HSE06 predicts that α-FeSO$_{4}$ has a volume of 12 Å³ per atom. When FeSO4 (Pnma) is measured, the volume is 11.81 Å³/atom (293 K, diffraction).
HSE06 gives Rb2USe4 [I4/mmm, tetragonal] a calculated least direct gap of 0.91 eV.
r2SCAN+rVV10 predicts that Ba3MgN [P63/mmc] has a volume of 38 Å³ per atom.
r2SCAN+U predicts that Fe1 O8 Sb1 V2 [Immm, #71] has a net magnetic moment of 0.0 μB per atom.
r2SCAN gives the Co-Ni compound CoNi [R$\bar{3}$m, #166] a density of 9.22 g/cm³, an energy above competing phases of 26 meV/atom, a cohesive energy of 4.68 eV/atom and a states at Fermi level of 0.91 per eV per atom.
r2SCAN predicts that Ho2NiPt7 [P4/mmm] has a mass that the first step takes up as O2 of 0.5 %.
r2SCAN gives L12 YIn$_{3}$ a calculated band gap of 0.0 eV. When it is measured, the band gap is 0 eV (L1_2, a metal, no gap).
r2SCAN predicts that silver lanthanum lutetium sulfide (Ag$_{2}$LaLuS$_{4}$) [P2$_{1}$, #4] has a formation energy of -1.5 eV per atom.